Calculated properties

We ran DFT-LDA on a sheet of CdCl2 (space group R-3m) (3 layers) and found that its cleavage energy Ecl is 0.1 J/m². When tetragonal CoAl2 (space group I4/mmm) is calculated with GGA-PBE, the wavenumber of the lowest-lying optical phonon at the Brillouin zone centre (negative if imaginary) is 225.1 cm^-1. We ran HSE06@PBE on the (100) surface of In2PBr (space group Pmn21) (4.1 Å film) and found that its calculated Eg is 1.4 eV. When the (11-20) facet of hexagonal-diamond germanium (space group P63/mmc) (4.0 Å film, hydrogen-capped) is calculated with GGA-PBE, the E_vac − E_VBM is 5.3 eV. We ran GGA-PBEsol on V_P⁰ (site 5 of 8) in monoclinic In2GaAlP4 (space group Cm) (32-atom cell, from the pure elements) (remark: doubtful) and found that its formation enthalpy is 2.2 eV. We ran GGA-PBEsol on a two-dimensional crystal of monoclinic HfVSe4 (space group P2/m) (1 layer) and found that its electron work function is 5.4 eV. When the (001) facet of orthorhombic cobalt monoboride (CoB) (space group Pnma) (3.9 Å film) is calculated with GGA-PBE (remark: doubtful), the Fermi-level density of states is 0.911 states/eV per atom. When V_Bi⁰ in tetragonal La2BiO2 (space group I4/mmm) (25-atom cell) is calculated with GGA-PBE, the DOS near EF (about ±0.4 eV) is 0.219 states/eV per atom. We ran GGA-PBEsol on orthorhombic ordered Si0.5Ge0.5O2 (space group C2221) and found that its mh* (harmonic average over directions) is 2.622 m_0. We ran GGA-PBEsol on a two-dimensional crystal of TiSnSe4 and found that its a is 3.583 Å, its b is 6.513 Å and its height difference Δz between the highest and lowest atoms is 3.149 Å. We ran r2SCAN+D3(BJ) on a two-dimensional crystal of rhombohedral WSTe (space group R3m) (1 layer) (remark: doubtful) and found that its E_vac − E_VBM is 4.4 eV. Experiment gives the (110) surface of InP (F-43m) an ionisation energy of 5.69 eV ((110) face, photoelectric threshold). When the (110) surface of zinc-blende InP (space group F-43m) (6.3 Å film) is calculated with GGA-PBE, the E_vac − E_VBM is 5.2 eV.